Computed values

Within TM, Au8Al in C2/m is found to have a formation energy per atom of -0.09 eV atom⁻¹.

IrCo4Al5 in P4/mmm was studied in r2SCAN+rVV10, where its formation energy per atom equals -0.63 eV atom⁻¹.

Within DFT (PBEsol), Ba2SrIrSe6 in Fm-3m is found to have a formation energy per atom of -1.00 eV atom⁻¹.

Within r2SCAN meta-GGA, Sc4AsSb2Bi in P2/m (remark: doubtful: it includes the strain energy of another functional's geometry) is found to have a formation energy per atom of -1.14 eV atom⁻¹.

As measured, V3Sn (Pm-3n) has a formation enthalpy of -66.9 kJ/mol (cubic, 298 K). Within PET-OMat-S (machine-learned potential), A15 V3Sn is found to have a formation energy per atom of -0.07 eV atom⁻¹.

ZrTa2VS8 in P2/m was studied in vdW-DF2 (remark: doubtful: it includes the strain energy of another functional's geometry), where its formation energy per atom equals -1.22 eV atom⁻¹.

Within DFT (PBEsol), NdPt2Zn3 in P6/mmm is found to have a formation energy per atom of -0.67 eV atom⁻¹.

AuAgCl5 in C2/m was studied in HSE06 hybrid DFT (remark: doubtful: it includes the strain energy of another functional's geometry), where its formation energy per atom equals -0.30 eV atom⁻¹.

ZnSiSe in P3m1 was studied in DFT (PBEsol), where its formation energy per atom equals 0.03 eV atom⁻¹.

Within SG4, Ge2Si in I4/mcm is found to have a formation energy per atom of 0.24 eV atom⁻¹.

Pb3Sn2CdTe6 in C2/m was studied in MACE-MPA-0 (machine-learned potential), where its formation energy per atom equals -0.37 eV atom⁻¹.

Within HSE06 hybrid DFT, TiGeSi2O8 in Pm (remark: doubtful: it includes the strain energy of another functional's geometry) is found to have a formation energy per atom of -2.60 eV atom⁻¹.

MgLi5Mn3Ni3 in Imm2 was studied in DFT (PBEsol), where its formation energy per atom equals 0.34 eV atom⁻¹.

LiZrPdAl in P-43m was studied in r2SCAN+rVV10 (remark: doubtful: it includes the strain energy of another functional's geometry), where its formation energy per atom equals -0.53 eV atom⁻¹.

Within DFT-LDA, Zr3Co2PdAl3 in P-62m (remark: doubtful: it includes the strain energy of another functional's geometry) is found to have a formation energy per atom of -0.68 eV atom⁻¹.

IrNiSi in P4/nmm was studied in HSE06 hybrid DFT (remark: doubtful: it includes the strain energy of another functional's geometry), where its formation energy per atom equals -0.56 eV atom⁻¹.

Within TPSS, Ru2B3 in P63/mmc (remark: doubtful: it includes the strain energy of another functional's geometry) is found to have a formation energy per atom of -0.31 eV atom⁻¹.

TiPtO4 in C2/m was studied in HSE06+D3(BJ) (remark: doubtful: it includes the strain energy of another functional's geometry), where its formation energy per atom equals -1.65 eV atom⁻¹.

Pt5CuSi in P4/mmm was studied in DFT (PBEsol), where its formation energy per atom equals -0.33 eV atom⁻¹.

LaY4 in R-3m was studied in r2SCAN+D3(BJ)-ATM, where its formation energy per atom equals 0.04 eV atom⁻¹.

In experiments on FeCr2S4 (Fd-3m), the formation enthalpy is -488 kJ/mol (at 298 K, by galvanic cell measurements). FeCr2S4 in Fd-3m was studied in DFT (PBEsol) (remark: not the ground state), where its formation energy per atom equals -0.55 eV atom⁻¹.

Li2TlGaSe4 in I-42m was studied in SCAN (remark: doubtful: it includes the strain energy of another functional's geometry), where its formation energy per atom equals -0.85 eV atom⁻¹.

Ti4FeAu in P4/mmm was studied in r2SCAN meta-GGA, where its formation energy per atom equals -0.25 eV atom⁻¹.

Within rVV10, C4H6N2Te3 in P2_1/c is found to have a formation energy per atom of 0.21 eV atom⁻¹.